First-principles data

r2SCAN run on B32 LiAl, -2% uniaxial deformation along [110] finished: average volume per atom = 15.7 Å³ per atom
RPBE run on Sc2In (P63/mmc) finished: average volume per atom = 23.9 Å³ per atom
r²SCAN+rVV10 run on ordered ZnS0.5Se0.5 (P-4m2) finished: average volume per atom = 20.9 Å³ per atom
PBEsol run on antiperovskite La3InN (Pm-3m) finished: average volume per atom = 26.0 Å³ per atom [experimental value: volume = 26.96 Å³/atom (diffraction)]
PET-OMat-S+D3(BJ) (machine-learned potential) run on antifluorite Rb2Se (Fm-3m), -0.75% biaxial strain in the (001) plane finished: average volume per atom = 42.1 Å³ per atom [experimental value: unstrained Rb2Se (Fm-3m): volume = 42.97 Å³/atom (diffraction)]
PBE run on rutile-type OsO2, at 15 gigapascals finished: average volume per atom = 10.3 Å³ per atom [experimental value: OsO2 (P42/mnm) at ambient pressure: volume = 10.75 Å³/atom (diffraction)]
PBEsol run on CsCl-type MgRh (Pm-3m) finished: average volume per atom = 14.6 Å³ per atom [experimental value: volume = 14.88 Å³/atom (diffraction)]
AM05 run on Sc-Cu-Au compound Sc4Cu3Au (Im-3m) finished: average volume per atom = 17.1 Å³ per atom